r2SCAN0 predicts that Ca2MgO3 in #164 has a formation energy of -3.1 eV per atom.
DFT-r2SCAN predicts that SmPd2Ga in #62 has a formation energy of -0.9 eV per atom.
r2SCAN, from the optical spectrum gives ZrTiZn2 in Fm-3m a plasma frequency of the conduction electrons of 1.75 eV.
DFT-r2SCAN gives CrB-type YGe a shear modulus G of 60 GPa and an E-modulus of 145 GPa.
r2SCAN+rVV10 gives spinel tricobalt tetraselenide a cell volume per atom of 18 Å³/atom. Experiment gives Co3Se4 (C2/m) a volume of 16.29 Å³/atom (diffraction).
strained cells' stresses (r2SCAN) gives Na3AlP2 in #72 a longitudinal elastic modulus (AMSET input) of 53 GPa.
DFT-HSE06 gives α-quartz beryllium fluoride (temperature: 300) a phonon thermal conductivity along c at 300 K from Boltzmann transport calculations with the HSE06 hybrid functional of 2.46 W/(m K).
r2SCAN+U predicts that Cu11Mn13O32 in #12 has a crystal density of 5.54 g/cc, a formation energy with respect to competing phases of 20 meV/atom and a DOS at the Fermi level of 0.02 per eV per atom.
r2SCAN+rVV10 gives the (10-13) surface plane of indium monosulfide in #156 (remark: perhaps lowered by a distortion) a surface energy σ of 0.3 J m⁻².
DFT-r2SCAN predicts that the (10-11) surface of Ti8Al4CN3 in P-3m1 has a surface energy σ of 2.0 J m⁻².
DFT-r2SCAN predicts that MgSn in #123 has a cell volume per atom of 23 Å³/atom.
Boltzmann equation in r2SCAN gives rock-salt MgS in Fm-3m an anisotropy factor κ_lat(max)/κ_lat(min) at T = 300 K from the BTE with the r2SCAN meta-GGA of 1.00, a lattice thermal conductivity along the least conductive direction at 300 K (BTE, r2SCAN) of 17.00 W/(m K), a r2SCAN average phonon linewidth-to-frequency ratio at 300 K of 1.3 % and a direction-averaged lattice contribution to the thermal conductivity at 300 K from Boltzmann transport theory at the r2SCAN level of 17.00 W/(m K).
r2SCAN+U gives alpha-manganese molybdate a crystal density of 4.14 g/cc and a formation energy with respect to competing phases of 18 meV/atom. Measurements on MnMoO4 (C2/m) find a density of 4.02 g/cm³ (α).
DFT-r2SCAN gives Ni3As2 in Ibam a bulk elastic modulus of 146 GPa.
r2SCAN, from the optical spectrum gives ThAl in #63 a plasma frequency of the conduction electrons of 3.08 eV.
DFT-r2SCAN predicts that the (212) surface plane of ZrTi2Sb in #131 has a work function Φ of 3.6 eV.
DFT-r2SCAN predicts that Hf2ZrN4 in #62 has a magnetic moment per atom of 0.0 μB/atom.
DFT-HSE06 gives SbSiTe3 in R-3 a calculated minimum direct energy gap of 0.98 eV and a calculated energy gap including spin-orbit interaction of 0.71 eV. Experimentally, it has a band gap of 0.6 eV (powder, optical absorption edge).
DFT-r2SCAN gives the (111) surface plane of Li2AgIn in #216 a surface energy σ of 0.7 J m⁻².
DFT-HSE06 predicts that Rb2SiS3 in #12 has a calculated band-gap energy of 3.9 eV.
r2SCAN+rVV10 with the gap of HSE06, with independent particles gives perovskite gadolinium scandate a 193 nm k value of the film of 0.15 and a film refractive index at 193 nm of 2.80.
anisotropic Eliashberg theory in r2SCAN gives ZrNb2C2 in Immm a T_c (anisotropic Eliashberg, r2SCAN, any SOC correction included) of 0.0 K.
PBEsol, with the gap widened to HSE06's predicts that Mg2SnSiN4 in #121 has a high-frequency dielectric constant with the band gap corrected to the HSE06 value of 4.7 and an ε_static (E_g widened to the HSE06 value) of 8.8.
r2SCAN+rVV10 predicts that Mg2ZnO3 in Immm has a bulk elastic modulus of 178 GPa.